DFT results

According to PBE+D3(BJ), HfSSe in P3m1 (P3m1 site ordering, fraction of unlike pairs = 50%) has a volume of 22.9 A^3/atom.

According to PBE+D3(BJ), Al2TeSe in P-6m2 (+1.5% shear strain between [11-20] and [0001]) has an average nearest-neighbor distance ⟨dNN⟩ of 2.547 Å, a shortest Se nearest-neighbour distance of 2.503 Å and a longest Se bond length in the first coordination shell of 2.504 Å.

At the PBE level, willemite-II silicon nitride (remark: without LO-TO splitting) shows a top zone-centre optical mode of 906 cm^-1. In the lab, Si3N4 (P63/m) shows a highest zone-centre phonon of 1047 cm⁻¹ (Raman).

According to r2SCAN+rVV10, Ca2Pb3Sn3 in P-4m2 (-1.5% biaxial strain in the (001) plane) (remark: doubtful) has a mean density of states in a window of roughly ±0.2 eV centred on EF of 0.416 states/eV per atom.

At the RPBE level, L10 PtNi in P4/mmm (in the ferromagnetic phase) shows a mean density of states in a window of roughly ±0.4 eV centred on EF of 1.454 states/eV per atom, a spin polarization near the Fermi level of -52.90 % and a largest on-site spin moment of 0.813 μ_B. As measured, Ni0.5Pt0.5 (alloy, Fm-3m) has an ordered moment of 0.28 μB (for Ni, magnetic diffuse neutron scattering).

According to PET-OMAD-S (machine-learned potential), MgCa2Li in Fm-3m ((001) in-plane biaxial strain of -1%) has a volume of 30.1 A^3/atom.

At the PBEsol level, CuAu-ordered GaP0.5As0.5 shows a θD^el of 377.5 K.

At the PBE level, VHfS4 in P-4m2 (remark: doubtful: it includes the strain energy of another functional's geometry) shows an E_f of -0.83 eV atom⁻¹.

At the PBEsol level, Cu2CoTi in P4mm (at 4.5 GPa) shows a theoretical energy gap of 0.00 eV.

At the RPBE level, ordered Ge0.75Si0.25 in P3m1 shows a volume of 23.5 A^3/atom.

According to HSE06@PBE, SiO2 in P6222 has a theoretical smallest direct gap of 7.639 eV. As measured, SiO2 (P42/mnm) has an optical gap of 8.75 eV (single crystal, 290 K, optical absorption threshold).

According to HSE06, Ti2SiO6 in C222 has a theoretical smallest direct gap of 5.265 eV.

According to r2SCAN, Li2SiO3 in Cmc21 (-1.2% biaxial strain in the (001) plane) has a harmonic mean of the directional hole effective masses of 2.529 m_0, a strain energy of 1.895 meV/atom and a half-trace of the in-plane stress tensor (compression negative) of -2.101 GPa.

According to rev-vdW-DF2, SbBN2 in Pmmn (at 1.5 GPa) has a mean density of states in a window of roughly ±0.2 eV centred on EF of 0.270 states/eV per atom.

According to EAM (force field), NiPd2Co in Cm (remark: without LO-TO splitting) has a top zone-centre optical mode of 256 cm^-1.

At the LDA level, a freestanding sheet of ZrSnS4 shows a theoretical energy gap of 1.23 eV.

At the GW (G0W0@PBE) level, K2BaS2 in P-3m1 shows a theoretical smallest direct gap of 4.352 eV.

At the r2SCAN level, Cu3AsSe4 in I-42m (+1.5% uniaxial strain along [100]) shows a volume of 21.5 A^3/atom.

According to PBEsol, ordered Zr0.5Ti0.5TaSi2 in Pmm2 has a volume of 15.6 A^3/atom.

According to MACE-MPA-0+D3(BJ) (machine-learned potential), Na3PS4 in I-43m has a volume of 20.3 A^3/atom. As measured, Na3PS4 (P-421c) has a volume of 21.44 Å³/atom (300 K, diffraction).

At the r2SCAN+rVV10 level, GeBi2I2 in R-3m shows a volume of 34.1 A^3/atom.

According to PBE, Cs6OI4 in R-3c has an electron band mass of 0.35 m_0.

According to r2SCAN, ordered GeS0.25Se0.5Te0.25 in Pm (+2% biaxial strain parallel to (001), zero out-of-plane strain) has a theoretical energy gap of 0.90 eV.

According to MACE-MPA-0 (machine-learned potential), ordered ZnTe0.25Se0.75 in P-43m has a softest optical mode frequency at q = 0 (negative if unstable) of 55.24 cm^-1.